Calculated properties

## HgZn2TeSe2 [Imm2]
r2SCAN+D4+SOC results
V/N: 26.3 Å³ per atom

## W5Nb3 [P-4m2], using the W5Mo3 cell parameters
HSE06 results
remark: doubtful
density of states within about 0.2 eV of the Fermi energy: 0.680 states/eV per atom

## vacancy-ordered double perovskite Cs2TiBr6
DD-r2SCANH results
calculated band gap: 3.99 eV
lab value: band gap 1.8 eV (vacancy-ordered perovskite, direct)

## EuAg2Zn2 [I4/mmm]
LDA+U+SOC results
density of states within about 0.2 eV of the Fermi energy: 0.499 states/eV per atom
largest local spin magnetic moment μ_spin: 6.713 Bohr magnetons
highest atom-resolved orbital moment mL in absolute value: 0.038 Bohr magnetons

## In4AsSb3 [P-4m2]
SCAN0 results
calculated band gap: 0.82 eV

## Rh2Al3 [I4/mmm]
HISS results
density of states within about 0.2 eV of the Fermi energy: 0.449 states/eV per atom

## AlGe2Sb [I-42d], biaxial ε∥ = +0.8%, (001) plane
r²SCAN results
V/N: 26.7 Å³ per atom

## BaSrMo2O8 [Pm], biaxial ε∥ = +1.6%, (100) plane
r²SCAN results
remark: without LO-TO splitting
highest optical phonon frequency at Γ: 921 cm⁻¹
lab value: unstrained BaSrMo2O8 (alloy, I41/a): highest zone-centre phonon 892 cm⁻¹ (FT-Raman)

## Hf2CN [Pnnm]
r2SCAN+SOC results
V/N: 12.1 Å³ per atom

## V2NiSi2 [P4/mbm]
PET-OMat-S (machine-learned potential) results
C44: 134.3 GPa
polycrystalline Poisson's ratio ν (Hill average): 0.271
longitudinal sound velocity vl (polycrystalline): 7.273 km s⁻¹
aggregate shear-wave velocity VS: 4.074 km s⁻¹
Debye temperature from elastic wave velocities: 578.1 K

## Ti2Ag [I4/mmm], -1.5% uniaxial deformation along [001]
EAM (force field) results
remark: without LO-TO splitting
highest optical phonon frequency at Γ: 245 cm⁻¹

## Mg2Pd3Sn [C2/m]
PET-MAD-S 1.6 (machine-learned potential) results
V/N: 16.4 Å³ per atom

## Cd5PbSe4Te2 [P3m1]
r²SCAN results
directional harmonic mean hole mass ⟨1/mh*⟩⁻¹: 0.375 mₑ

## Ca2VAsO7 [Cm]
r2SCAN+D3(BJ) results
minimum optical phonon frequency ω_min at the Γ point (imaginary modes negative): 107.1 cm⁻¹
average ε∞: 3.176
directionally averaged long-wavelength refractive index: 1.782

## Ta2WTi [F-43m]
TPSS results
density of states within about 0.2 eV of the Fermi energy: 1.413 states/eV per atom
average vF: 4.799 10⁵ m/s

## LaY2F3At6 [Cm]
rVV10 results
E_form: -2.36 eV atom⁻¹